Computed values

## Cu₄Pd₂Ca₂P₅ [I4/mmm, #139], neutral Pd vacancy (VPd), 26-atom cell, from the pure elements
r2SCAN results
defect formation enthalpy ΔH_f: 0.8 eV

## La₃Se₂S [P3̄m1, #164], neutral Se-on-S antisite defect (SeS), 24-atom cell
PBEsol results
D(E) averaged from about 0.4 eV below to about 0.4 eV above E_F: 0.571 states/eV per atom

## SnRu₄Ti₂Ge [P4/mmm, #123]
PBEsol results
mean atomic volume: 14 Å3/atom

## Sn2TiO4 [P42/mbc]
HSE06 results
a: 8.539 Å
lattice parameter c: 5.913 Å
lab value: a = 8.492, c = 5.923 Å (X-ray diffraction)

## Ti4N3 [R-3m]
MACE-MPA-0 (machine-learned potential) results
softest optical mode frequency at q = 0 (negative if unstable): 111.9 cm⁻¹

## (110) Zr₄CN₃ surface [P4/mmm, #123], 6.9 Å film
MVS results
remark: doubtful
D(E) averaged from about 0.2 eV below to about 0.2 eV above E_F: 0.218 states/eV per atom

## (110) Ni₂CoB surface [Cmcm, #63], 10.3 Å film
r2SCAN results
remark: doubtful: it includes the strain energy of another functional's geometry
surface energy per unit area: 2.6 J m-2

## TiCo2Al3 [P4/mmm], Pb substituting for Al (8-fold site), 1 in 12
r²SCAN+SOC results
D(E) averaged from about 0.4 eV below to about 0.4 eV above E_F: 0.618 states/eV per atom